Calculated properties

As measured, undoped AgInO2 (3-layer polytype, R-3m) has a band gap of 2.05 eV (powder, diffuse reflectance). Within PBEsol, As substituting for In in delafossite AgInO2 (space group R-3m) (1 in 7) is found to have a calculated width of the largest electronic gap close to EF of 1.032 eV and a calculated energy separation between the highest filled and lowest empty states of 1.032 eV. The (001) surface of Fe5Co6Si (space group Immm) (11.8 Å film) was studied in HSE06, where its total magnetic moment per atom equals 2.17 μB/atom.